First-principles data

compound; symmetry; system; method; remark; result; measured
Al5InN6; C2/m; -; SCAN; doubtful: it includes the strain energy of another functional's geometry; ΔEf -1.14 eV/atom; -
Ca4HfN4; P-1; -1% biaxial strain in the (100) plane; r2SCAN; -; average electron effective mass 0.42 m_e; -
CsCl-type LiAg; Pm-3m; -; r2SCAN+rVV10; -; calculated energy gap 0.00 eV; -
CoPdSi2; P21; -; SevenNet-0 (machine-learned potential); without LO-TO splitting; highest Γ-point phonon frequency 358 cm⁻¹; -
Sn4SSe6Te; Pm; on the lattice of Mo4SSe6Te; PBE+D3(BJ); -; "mean NN distance 2.578 angstrom; average of the 6 shortest interatomic distances from the Sn site 2.836 angstrom"; -
PbSi5C6; Cm; -; GFN1-xTB (tight binding); -; average electron effective mass 0.40 m_e; -
TmCoAl; Amm2; -; PBE; -; ΔEf -0.41 eV/atom; -
paraelectric lithium niobate; R-3c; at 3 GPa; PBEsol; -; average electron effective mass 0.59 m_e; -
D022 VNi3; I4/mmm; -; PBEsol; -; average volume per atom 10.8 Å³ per atom; volume = 11.31 Å³/atom (diffraction)
Tl2SnPbI6; P4/mmm; -; PBE; -; harmonic average of the effective mass of holes over crystal directions 0.058 m_e; -
ordered CoGe0.5Si0.5; P21; -2.4% biaxial strain in the (100) plane, other dimensions held; PET-OMAD-S (machine-learned potential); -; "energy relative to the unstrained structure 20.24 meV per atom; direction-averaged in-plane stress σip (positive for tension) -12.97 GPa"; -
Cd3SeTe2; P3m1; -; PET-MAD-S 1.6 (machine-learned potential); -; lowest zone-centre optic mode frequency (negative when imaginary) 23.13 cm⁻¹; -
K2SnGeCl6; Pm; -; PBE0@PBE; -; calculated lowest direct bandgap 4.773 eV; -
Hg10SSe8Te; Cm; -; PET-MAD-S 1.6 (machine-learned potential); -; ΔEf -0.25 eV/atom; -
Sn2SiGeSe8; -; nanosheet, +1.2% biaxial strain in its plane; PW91; -; E_vac − E_CBM 5.72 eV; -
LaBrCl2; Pm; -; PBE; -; average volume per atom 29.0 Å³ per atom; -